Formula & Space group & System & Functional & Remark & Calculated bandgap [eV] & measured \\
\hline
Ta$_{2}$Se & P4/nmm, #129 & - & rMS-RPBEl & - & 0.00 & band gap = 0 eV (a metal, no gap) \\
Ti$_{2}$Zr$_{4}$Ge$_{3}$ & Amm2, #38 & - & AM05 & - & 0.00 & - \\
NiIrSr$_{2}$O$_{6}$ (100) surface & I4/m, #87 & film thickness 5.5 Å & DFT-HSE06 & - & 1.16 & - \\
AlPd$_{6}$La$_{2}$ & - & (10$\bar{1}$0) surface slab, roughly 10 angstroms thick, using the ordered phase's crystallographic axes, outermost lanthanum atoms replaced by yttrium & DFT-HSE06 & - & 0.00 & - \\
UPO$_{4}$Cl (001) surface & Cmcm, #63 & film thickness 3.5 Å & PBEsol+SOC & doubtful: the gap is so narrow that the bands may be crossed or inverted & 0.07 & - \\
SrS2 & C2/c & - & DFT-r2SCAN & - & 1.75 & SrS2 (C2/c): band gap = 2.47 eV (nanostructure, diffuse reflectance) \\
Ca2Ir2Al & Immm & - & MS1 & - & 0.00 & - \\
CuAg (110) surface & P4/mmm, #123 & film thickness 8.2 Å & DFT-PBEsol & - & 0.00 & - \\
MoHfSi$_{4}$ (110) surface & P4/mmm, #123 & film thickness 6.8 Å & DFT (LDA) & - & 0.00 & - \\
Mo$_{2}$V (001) surface & I4/mmm, #139 & film thickness 13.8 Å & HISS & - & 0.00 & - \\
GaAu$_{2}$Te$_{3}$ (010) surface & Cc, #9 & film thickness 13.1 Å & DFT-r2SCAN & - & 0.00 & - \\
AlGaCu (101) surface & P4/nmm, #129 & film thickness 9.9 Å & DFT-r2SCAN & - & 0.00 & - \\
Y2PdAuAl4 & Amm2 & (010) surface, 10.9 Å film & r2SCAN+rVV10 & - & 0.00 & - \\
Li2CdGeS4 & Pmn21 & (110) surface, 10.2 Å film & DFT-HSE06 & - & 3.69 & bulk Li2CdGeS4 (Pmn21): band gap = 3.1 eV \\
Al$_{4}$Ni (110) surface & I4/mmm, #139 & film thickness 5.9 Å & DFT-HSE06 & - & 0.00 & - \\
Ru (0001) surface & R$\bar{3}$m, #166 & film thickness 17.1 Å & HISS & - & 0.00 & bulk Ru (phase not stated): band gap = 0 eV (a metal, no gap) \\
MnMoNbTa (110) surface & P4mm, #99 & film thickness 11.0 Å & MS0 & - & 0.00 & - \\
Ce2Ni2Sn & Immm & (001) surface, 3.9 Å film & DFT-PBEsol & - & 0.00 & - \\
Mg$_{2}$BN$_{2}$Br & - & (010) surface slab, approximately 10 Å thick, with P on the outermost B sites & HISS & - & 3.25 & - \\
SnZr$_{3}$ (111) surface & Pm$\bar{3}$m, #221 & film thickness 10.2 Å & r2SCAN+SOC & - & 0.00 & bulk SnZr3 (A15, Pm-3n): band gap = 0 eV (a metal, no gap) \\
MgBa$_{2}$AsSb & - & (100) surface slab, roughly 10 angstroms thick, using the ordered phase's crystallographic axes, outermost barium atoms replaced by calcium & HSE12s & - & 1.32 & - \\
MnPbBr$_{4}$ & P2/m, #10 & ultrathin sheet, 2-layer slab & PBEsol+DMFT & - & 3.61 & - \\
Sn3GeS4Se2Te2 & Cm & - & HSE06+D3(BJ) & - & 0.50 & - \\
Ni$_{2}$PtRu (100) surface & I$\bar{4}$m2, #119 & film thickness 3.6 Å & DFT-r2SCAN & - & 0.00 & - \\
Mn$_{2}$MgF$_{6}$ (0001) surface & R$\bar{3}$, #148 & film thickness 10.1 Å & DFT-HSE06 & - & 5.17 & - \\
SnNi$_{2}$Hf$_{2}$ (101) surface & P4$_{2}$/mnm, #136 & film thickness 9.7 Å & DFT-PBEsol & - & 0.00 & - \\
Bi$_{2}$SO$_{6}$ & C2/c, #15 & - & DFT-HSE06 & - & 4.11 & - \\
Pd$_{2}$ZrO$_{6}$ (11$\bar{2}$0) surface & P$\bar{3}$1m, #162 & film thickness 5.1 Å & AM05 & - & 0.56 & - \\
Sb$_{3}$Te$_{2}$ & R$\bar{3}$m, #166 & - & SCAN+rVV10 & - & 0.00 & - \\
IrCs$_{3}$H$_{6}$ (110) surface & Fm$\bar{3}$m, #225 & film thickness 6.3 Å & HISS+SOC & - & 2.43 & - \\
TaO2 & P21/c & (001) surface, 7.6 Å film & DFT-HSE06 & - & 0.00 & TaO2 (P42/mnm): band gap = 0.3 eV (film, spectroscopic ellipsometry) \\
Nb$_{2}$CSi & P6$_{3}$/mmc, #194 & - & DFT-HSE06 & - & 0.00 & - \\